First-principles data

H₆SeSBr₂ (space group R3m), (0001) biaxial strain, ε = +0.5% / r²SCAN+D3(BJ) (remark: doubtful: it relaxed to a cell whose proportions differ from the given one's by over 8%) / volume: 15.5 Å³ per atom
PSeF₃ (space group Pmn2₁), external pressure of 8 GPa / PET-MAD-S 1.6+D3(BJ) (machine-learned potential) / volume: 14.2 Å³ per atom
C₂H₆Hg (space group P2₁/c), external pressure of 1 GPa / rVV10 / volume: 9.9 Å³ per atom
rock-salt InTe, +2.4% axial strain in the [111] direction / r2SCAN meta-GGA / volume: 30.5 Å³ per atom; vs experiment: unstrained InTe (Fm-3m): volume 29.22 Å³/atom (diffraction)